Simulation summary

Formula & Space group & Case & Functional & Remark & Result & observed \\
\hline
TiO2 & Pnma & - & Buckingham (force field) & doubtful: it relaxed to a cell whose proportions differ from the given one's by over 8% & volume per atom 17.2 Å^3/atom & TiO2 (P42/mnm): volume = 10.39 Å³/atom (300 K, diffraction) \\
Li4ReO4 & I4/m & - & revTPSS & doubtful: it includes the strain energy of another functional's geometry & formation energy from the elements -1.69 eV atom⁻¹ & - \\
CaZn2 & P6/mmm & +2% biaxial strain in the (0001) plane & DFT (PBE) & - & mean density of states in a window of roughly ±0.2 eV centred on E_F 0.665 states/eV per atom; mean Fermi velocity ⟨v_F⟩ 5.508 10⁵ m/s; mean in-plane stress (negative in compression) 1.694 GPa & - \\
WTiO5 & Amm2 & uniaxially strained by +3% along [001] & DFT (PBEsol) & - & mean density of states in a window of roughly ±0.2 eV centred on E_F 0.089 states/eV per atom & - \\